First-principles data

DFT-PBEsol gives Co3Ni5Al4 (space group No. 156) a ΔE_f of -0.43 eV/atom.
DFT-PBEsol predicts that FeB2 (space group P6/mmm) has an incompressibility of 308 GPa.
DFT-r2SCAN gives YInS2 (space group No. 166) a C13 of 28.02 GPa, a C33 of 86.49 GPa, a C44 of 21.70 GPa, a Poisson's ratio from the Hill-averaged bulk and shear moduli of 0.267, a longitudinal wave velocity of the polycrystalline aggregate of 4.346 km s⁻¹ and a v_t (polycrystal) of 2.449 km s⁻¹.
WC predicts that BaMgC2N4 (space group No. 166) has an electron effective mass of 0.69 m_0.
MACE-MPA-0 (machine-learned potential) gives In4Sb3Se (space group No. 65) a ΔE_f of -0.11 eV/atom.
SevenNet-0+D3(BJ) (machine-learned potential) predicts that Ga4AlAs3Sb2 (space group No. 44) (+1.5% biaxial strain in the (100) plane) has an elastic strain energy of 3.312 meV per atom and a direction-averaged in-plane stress σ_ip (positive for tension) of 1.405 GPa.
DFT-r2SCAN gives RuNi6Cu (space group No. 123) a C13 of 183.2 GPa, a C33 of 278.1 GPa, a C44 of 139.0 GPa, a largest single-site spin moment (m_max) of 1.645 Bohr magnetons, a Poisson's ratio from the Hill-averaged bulk and shear moduli of 0.310 and a longitudinal wave velocity of the polycrystalline aggregate of 5.884 km s⁻¹.
DFT-PBEsol gives Mg4IrPtAl2 (space group No. 187) a density of states within about 0.2 eV of the Fermi energy of 0.441 states/eV per atom, a G_VRH of 49.41 GPa, a modulus of elasticity (Hill average) of 127.1 GPa, a C11 of 187.4 GPa, a C12 of 94.27 GPa and a C13 of 56.39 GPa.
HSE12s gives Ti3N2O (space group C2/m) (on the lattice of Ti3C2O) a density of states within about 0.4 eV of the Fermi energy of 0.354 states/eV per atom.
As measured, KInSe2 (C2/c) has a volume of 31.17 Å³/atom (diffraction). M06-SX gives KInSe2 (space group No. 122) a V/N of 31.8 Å³ per atom.
DFT-PBEsol predicts that Rb2KAu3Bi2 (space group No. 166) (+4.5% shear strain between [0001] and [11-20]) has an electron effective mass of 0.24 m_0.
DFT-PBEsol gives SrNi2Ga5 (space group Immm) a density ρ of 6.830 g cm⁻³, a mean nearest-neighbour (NN) spacing of 2.454 Å, a unit cell dimension a of 3.969 Å, a cell length b of 6.944 Å, a length of lattice vector c of 9.768 Å and an average of the 7 shortest interatomic distances from the Ni site of 2.433 Å.
PET-MAD-S 1.6 (machine-learned potential) predicts that MgHgZn2Te4 (space group No. 38) has a ΔE_f of -0.61 eV/atom.
MACE-MPA-0 (machine-learned potential) gives SrPd2GaAl (space group I-4m2) a wavenumber of the lowest-lying optical phonon at the Brillouin zone centre (negative if imaginary) of 82.42 1/cm.
rVV10 gives Pd3TaTeSe7 (space group No. 6) (+2.4% uniaxial strain along [001]) a V/N of 23.1 Å³ per atom.
DFT-r2SCAN gives CdAl4Sb4Se (space group No. 160) (-1.2% uniaxial strain along [11-20]) a computed E_g^dir of 1.142 eV.